Simulation summary

## PdPt3Se8 [R-3], +2.4% biaxial strain in the (0001) plane
r2SCAN results
V/N: 20.2 Å³/atom

## Fe14CoPb [Cmmm], on the lattice of Fe14CoGa
PBEsol results
near-Fermi-level density of states (DOS, window half-width ≈ 0.4 eV): 0.943 states/eV per atom
spin polarization near EF: 2.59 %
largest local magnetic moment (spin contribution): 2.273 μB

## Zr2PtNi [P21/m]
r2SCAN results
density: 10.10 g/cm3
mean NN distance: 2.716 Å
lattice parameter a: 5.395 Å
unit cell dimension b: 4.165 Å
c: 6.727 Å
interaxial angle β in the conventional cell: 108.5 °

## NbCoNiAl [P-43m]
PBEsol results
remark: doubtful
net spin moment: 0.28 Bohr magnetons per atom

## In2GaPAs2 [Pm]
r2SCAN+rVV10 results
remark: doubtful: the gap is so narrow that the bands may be inverted
direction-averaged hole mass mh (harmonic mean): 0.078 m_0

## ZrCoZn5 [P4/mmm]
MACE-MPA-0 (machine-learned potential) results
ΔEf: -0.15 eV/atom

## BaAuP [I-4m2]
PBEsol results
V/N: 24.8 Å³/atom

## Al4BPAs4 [Imm2]
TPSS results
remark: doubtful: it includes the strain energy of another functional's geometry
ΔEf: -0.29 eV/atom

## Ni2PtAl3 [P3m1]
r2SCAN results
near-Fermi-level density of states (DOS, window half-width ≈ 0.2 eV): 0.462 states/eV per atom

## TbNiBi [F-43m]
PBEsol results
remark: doubtful: the gap is so narrow that the bands may be crossed or inverted
theoretical band-gap energy: 0.02 eV

## MnNi3Co [I4mm]
HSE06 results
near-Fermi-level density of states (DOS, window half-width ≈ 0.2 eV): 0.184 states/eV per atom
spin polarization near EF: 22.79 %
largest local magnetic moment (spin contribution): 4.014 μB

## Cr5Mo4Fe [P4/mmm]
SevenNet-l3i5 (machine-learned potential) results
V/N: 13.1 Å³/atom

## CoNi2Cu2Al5 [P4mm]
HSE06 results
frequency of the lowest Γ-point optical mode (negative values denote imaginary frequencies): 90.14 cm⁻¹

## Cu4Cd2SiGeS8 [Amm2]
HSE06 results
theoretical Eg (direct): 1.962 eV

## Ba3SrRh2O9 [P-3m1], at 1.5 GPa
CHGNet 0.3.0 (machine-learned potential) results
V/N: 16.1 Å³/atom

## Mo2TaV3C4 [P-3m1]
optB86b-vdW results
remark: doubtful: it includes the strain energy of another functional's geometry
ΔEf: -0.28 eV/atom

## MoIr3Si5 [P3m1]
r2SCAN+rVV10 results
near-Fermi-level density of states (DOS, window half-width ≈ 0.2 eV): 0.138 states/eV per atom

## Zr2HfTaC2N2 [C2/m], on the lattice of Ti2HfTaC2N2
PBEsol results
near-Fermi-level density of states (DOS, window half-width ≈ 0.4 eV): 0.257 states/eV per atom

## Pt7Pd2 [P-62m]
EAM (force field) results
V/N: 15.2 Å³/atom

## CsAgAu2Se2 [C2/m], -0.8% biaxial strain in the (001) plane
r2SCAN results
remark: doubtful
CBM effective mass: 0.38 m_0

## Zr2Co4MgZn [Amm2]
PBEsol results
V/N: 13.7 Å³/atom

## Ir5Sn2 [P4/mmm]
MACE-MPA-0 (machine-learned potential) results
ΔEf: 0.18 eV/atom

## CoPt5Cu4 [P4/mmm]
PET-OMat-S (machine-learned potential) results
remark: without LO-TO splitting
highest Γ-point phonon frequency: 231 cm⁻¹

## C6H16ClIN2Zn [C2/c]
SevenNet-l3i5+D3(BJ) (machine-learned potential) results
V/N: 10.1 Å³/atom
experiment: volume 10.90 Å³/atom (100 K, diffraction)